DFT (r2SCAN) gives AlFe<sub>4</sub>V<sub>2</sub>Si (space group R-3m) (nonmagnetic calculation) a G of 117 GPa and a Young's modulus (Y) of 306 GPa. DFT (r2SCAN) gives cesium metatantalate (space group C2/m) a ΔE<sub>f</sub> of -2.84 eV/atom. r²SCAN+rVV10 gives bromine(I) chloride (space group P1) a total magnetic moment per atom of 0.00 μB/atom. DFT (PBE) gives NaCoPO4 (space group Aem2) a crystallographic density D<sub>x</sub> of 2.91 g/cm^3, an energy relative to the most stable decomposition products of 24 meV/atom and an E<sub>coh</sub> of 4.96 eV/atom. hybrid DFT (HSE06) predicts that B<sub>5</sub>PSe<sub>2</sub>S<sub>2</sub> (space group P3m1) has a theoretical smallest direct band-gap energy E<sub>g</sub>,dir of 3.23 eV. r²SCAN+rVV10 gives AuTlS<sub>2</sub> (space group Cmcm) (nonmagnetic calculation) a crystallographic density D<sub>x</sub> of 6.87 g/cm^3 and an E<sub>coh</sub> of 3.22 eV/atom. r²SCAN+U gives UNa<sub>2</sub>F<sub>6</sub> (space group P2<sub>1</sub>/c) a crystallographic density D<sub>x</sub> of 4.64 g/cm^3. In the lab, UNa2F6 (α, cubic fluorite, Fm-3m) shows a density of 5.08 g/cm³ (X-ray diffraction). DFT (r2SCAN) gives Fe<sub>2</sub>KCsS<sub>4</sub> (space group P2/c) an atomic volume of 27.5 A^3/atom. hybrid DFT (HSE06) gives disilicon hexaiodide (space group R-3) a theoretical bandgap of 3.77 eV. DFT (r2SCAN) predicts that TiAl3-type Pd<sub>3</sub>V has a G of 76 GPa and a Young's modulus (Y) of 202 GPa. Measurements on Pd3V (alloy, Fm-3m) find a shear modulus of 68.5 GPa (ultrasonic sound velocities at 10 MHz). DFT (PBE) predicts that Fe<sub>5</sub>Ti<sub>4</sub>Sb<sub>4</sub> (space group P-43m) has a ΔE<sub>f</sub> of -0.35 eV/atom. DFT (r2SCAN) gives perovskite rubidium trifluoromanganate a crystallographic density D<sub>x</sub> of 4.32 g/cm^3, an energy relative to the most stable decomposition products of -36 meV/atom and an E<sub>coh</sub> of 4.33 eV/atom. Measurements on it find a density of 4.317 g/cm³ (cubic perovskite, 300 K, X-ray density). DFT (PBE) gives Pt<sub>2</sub>PrB (space group P6<sub>2</sub>22) a G of 42.1 GPa and a Young's modulus (Y) of 115 GPa. DFT (r2SCAN) gives PbHgCa (space group P6<sub>3</sub>mc) a ΔE<sub>f</sub> of -0.52 eV/atom. hybrid DFT (HSE06) predicts that Al<sub>3</sub>Li<sub>3</sub>Sb<sub>2</sub>As<sub>2</sub> (space group F-43m) has a theoretical smallest direct band-gap energy E<sub>g</sub>,dir of 0.59 eV. hybrid DFT (HSE06) gives AgLiS (space group Fddd) a theoretical bandgap of 1.71 eV.